Computed values

According to GGA-PBEsol, a vanadium substitutional on Cr in BaSrCr2O6 [Fm-3m] (1 in 8) has a substitution energy of -2.33 eV.
At the LDA level, the zinc-blende gallium(III) phosphide(110) surface (15.6 Å film) shows a calculated minimum direct energy gap of 1.611 eV. Experimentally, bulk GaP (F-43m) has a smallest direct gap of 2.88 eV.
At the LDA level, a Sn substitutional on Ga (Sn_Ga) in GaAl2N3 [P3m1] (1 in 4) (remark: doubtful) shows a net spin magnetic moment per cell of 0.411 μ_B and a max. atomic spin moment m_s of 0.030 μ_B.
At the GGA-PBE level, the SnGe2(10-11) surface [P-3m1] (10.5 Å film, hydrogen-capped) shows a work function of 4.19 eV.
At the GGA-PBE level, a (0001) film of Ga2O3 (about 9 Å thick, with Al for the outermost Ga) shows an electron affinity (EA) of 3.67 eV.
At the GGA-PBEsol level, I substituting for Br in a sheet of AuBr (1 in 18) (remark: doubtful) shows a valence band maximum below the vacuum level of 5.23 eV.
According to GGA-PBE, cadmium ferrite (CdFe2O4) has a volume of 12.2 Å3/atom.
According to GGA-PBEsol, the Ag2CuAl(11-20) surface [P3m1] (7.1 Å film) has an average distance from each atom to its closest neighbor of 2.546 Å, a film thickness (nucleus to nucleus) of 5.681 Å and a shortest interatomic distance d_min of 2.409 Å.
According to r²SCAN+rVV10, neutral antisite Te on the W sublattice (Te_W) in TaWS3Te [P3m1] (24-atom cell) has a density of states N(E) averaged over approximately E_F ± 0.4 eV of 0.450 states/eV per atom.
At the GGA-PBE level, Au5Bi [R32] shows a lattice parameter a of 5.480 Å, a c of 13.89 Å, a theoretical density of 16.46 g/cc, an average distance from each atom to its closest neighbor of 2.906 Å and a mean bond length at the Au site for 12-fold coordination of 3.058 Å.
At the HSE level, a N substitutional on C (N_C) (site 2 of 2) in 4H-silicon carbide [P6_3mc] (1 in 16) shows a calculated max. energy gap near E_F of 2.241 eV and a calculated electronic gap between occupied and empty levels of 0.000 eV. Experiment gives undoped SiC (4H polytype, P63mc) a band gap of 3.26 eV.
At the r²SCAN+rVV10 level, the titanium arsenide(11-20) surface [P6_3/mmc] (9.1 Å film) shows a density of states N(E) averaged over approximately E_F ± 0.2 eV of 0.740 states/eV per atom.